Calculated properties

compound, symmetry, method, cell volume per atom [Å^3/atom], observed
C36H42Cr, #5, r2SCAN+rVV10, 8.4, -
VCo2Pd, R-3m, DFT (r2SCAN), 12.3, -
MgPdF4, #65, DFT (r2SCAN), 12.5, -
Ca3Rh6P5, #59, DFT (r2SCAN), 16.3, -
Ca3IrCu, #59, DFT (r2SCAN), 25.0, -
RbHgTlTe, #216, r2SCAN+rVV10, 34.6, -
TbErO2(O2), Cm, DFT (r2SCAN), 12.7, -
UAs, Pm-3m, DFT (r2SCAN), 22.2, UAs (Fm-3m): volume 23.96 Å³/atom (diffraction)
TlGeClF2, #11, r2SCAN+rVV10, 21.7, -
AuIn, Cmcm, DFT (r2SCAN), 21.1, -
Ag6Zn6In, P6/mmm, DFT (r2SCAN), 16.5, -
Co2ScSbO6, #146, r2SCAN+U, 11.1, -
CeAg2S3, Cmmm, DFT (r2SCAN), 23.0, -
Ba2CuBr6, P21/c, r2SCAN+rVV10, 31.4, -
SrVO3Cl, Pnma, DFT (r2SCAN), 15.4, -
ScZr3Sn2, #115, DFT (r2SCAN), 23.1, -
CsGaO2, #64, DFT (r2SCAN), 19.3, -
MgRh2Sb, #225, DFT (r2SCAN), 15.7, -
full-Heusler HfMnRh2, -, DFT (r2SCAN), 15.6, -
Ba2AuBi, #123, r2SCAN+rVV10, 35.6, -
MoNi2Pd5, #55, DFT (r2SCAN), 13.9, -
EuPt2As2, #129, DFT (r2SCAN), 19.6, -
FrTlF3, #225, DFT (r2SCAN), 22.3, -
Y6CmO12, R-3, DFT (r2SCAN), 14.0, -